First-principles data

When aragonite (calcium carbonate) is calculated with r2SCAN+D3(BJ), the volume is 11.1 Å³ per atom. Experimentally, it has a volume of 11.36 Å³/atom (diffraction).

When SmRh (Pm-3m) is calculated with PET-OMat-S (machine-learned potential), the volume is 21.5 Å³ per atom. Measurements on it find a volume of 20.82 Å³/atom (diffraction).

When InGa3PSb3 (P1) is calculated with r2SCAN, the volume is 28.1 Å³ per atom.

We ran BEEF-vdW on Zr₄C₃O (Cmmm) and found that its volume is 12.9 Å³ per atom.

We ran PBEsol on Pt2PdIn4 (R-3m) and found that its volume is 20.8 Å³ per atom.

When ZrAuGe₂ (P4/nmm) is calculated with PET-OMAD-S (machine-learned potential), the volume is 17.6 Å³ per atom.

We ran PET-OMat-S (machine-learned potential) on W4B3 (C2/m) and found that its volume is 11.7 Å³ per atom.

We ran PBEsol on TaV3Ir2Co4 (Amm2) and found that its volume is 12.4 Å³ per atom.